DFT results

Crystal & Symmetry & System & Theory & Result & measured \\
\hline
orthorhombic perovskite BTO & - & biaxially strained by +2.4% in the (001) plane & LDA & a-axis length 4.017 angstrom; unit-cell parameter b 5.722 angstrom; lattice constant c 5.533 angstrom & BaTiO3 (Amm2): a = 3.99, b = 5.669, c = 5.682 Å (diffraction, on the paper's own axes) \\
CGe4Si7 & Cm & neutral Ge interstitial, 36-atom cell & r2SCAN & greatest distance moved by any host atom 2.063 angstrom & - \\